First-principles data

Calculations on NbZrSrKO$_{6}$ (F$\bar{4}$3m) with HSE06@PBE yield a calculated energy gap of 4.24 eV.

Calculations on BaSrHf2O6 (P4/mmm) with LDA yield a V/N of 13.7 Å^3/atom.

Calculations on TaHfN$_{2}$ (Amm2) with PW91 yield a N(E) within ~0.4 eV of E$_{F}$ of 0.315 states/eV per atom.

Calculations on Zn$_{2}$CdO$_{3}$ (P3m1) with HSE06 yield a calculated energy gap of 1.40 eV.

Calculations on Ba2PbNb3O9 (P4/mmm) (at 5 GPa) with PET-MAD-S 1.6 (machine-learned potential) yield a V/N of 13.3 Å^3/atom.

With r2SCAN, we obtain for La5Pb3 (P63/mcm) (-1.2% biaxial strain in the (0001) plane) a length of lattice vector a of 9.470 Å, a c of 7.213 Å, a density of 7.802 g cm⁻³, a ⟨d$_{NN}$⟩ of 3.306 Å, a shortest center-to-vertex distance in the La coordination polyhedron of 3.267 Å and a longest La–neighbour distance in the first coordination sphere of 4.263 Å.

Calculations on ordered Hf$_{0.5}$Zr$_{0.5}$N (P$\bar{6}$m2) with PBEsol+SOC yield a N(E) within ~0.2 eV of E$_{F}$ of 0.270 states/eV per atom.

With CHGNet 0.3.0 (machine-learned potential), we obtain for CaNi4O8 (R-3m) (-1.2% biaxial strain in the (0001) plane) an E$_{strain}$ of 1.874 meV/atom and a ⟨σ$_{∥}$⟩ (tension positive) of -1.671 GPa.

Calculations on PdAl4 (Ccce) with PBE yield a calculated energy gap of 0.00 eV.

Calculations on Sn$_{2}$ZnCuO$_{6}$ (R3) with PBEsol yield a N(E) within ~0.2 eV of E$_{F}$ of 0.407 states/eV per atom, a spin polarization around the Fermi energy of -99.90 % and a largest local magnetic moment (spin contribution) of 0.636 μB.

Calculations on Hf$_{2}$CN (C2/m) (ordered variant in C2/m) with optB88-vdW yield a N(E) within ~0.4 eV of E$_{F}$ of 0.300 states/eV per atom.

Calculations on caesium hexafluoroaluminate (Fm$\bar{3}$m) with SevenNet-l3i5+D3(BJ) (machine-learned potential) yield a V/N of 20.4 Å^3/atom. Experimentally, it has a volume of 20.26 Å³/atom (diffraction).

With LDA, we obtain for AlB$_{3}$P$_{4}$ (P$\bar{4}$3m) a reciprocal of the direction-averaged inverse hole effective mass of 0.299 m_e.

Calculations on a sheet of MoSe2 with revPBE yield a calculated energy gap of 1.40 eV.

With r2SCAN+D3(BJ), we obtain for α-Bi2Pd (C2/m) (started as P-1) a V/N of 25.0 Å^3/atom. In the lab, it shows a volume of 24.95 Å³/atom (diffraction).

With PBEsol, we obtain for ordered Sn$_{0.125}$Si$_{0.375}$Ge$_{0.5}$ (P$\bar{4}$m2) a calculated smallest direct gap of 0.243 eV.